Calculated properties

| compound | space group | system | functional | average volume per atom [A^3/atom] | measured |
|---|---|---|---|---|---|
| GaAlNSb | R3m | - | LDA | 17.8 | - |
| strontium tin oxide | No. 74 | - | SevenNet-0 (machine-learned potential) | 13.8 | SrSnO3 (Pnma): volume = 13.07 Å³/atom (diffraction) |
| Zr₃Mo₃C₂N₄ | No. 156 | - | PET-MAD-S 1.6 (machine-learned potential) | 11.5 | - |
| Nb₃W₂Mo | No. 156 | -1.6% uniaxial strain along [11-20] | optB88-vdW | 17.0 | - |